Task: estimate the BLYP result for cubic hafnium(IV) nitride.
Answer: a 6.853 angstrom
Experiment gives it a = 6.701 Å (powder X-ray diffraction).

Task: estimate the GGA-PBEsol result for CeB4 (cerium tetraboride) (P4/mbm, #127).
Answer: a 7.129 angstrom and c-axis length 4.041 angstrom
Measurements on it find a = 7.198, c = 4.085 Å (D1_e (ThB4 type)).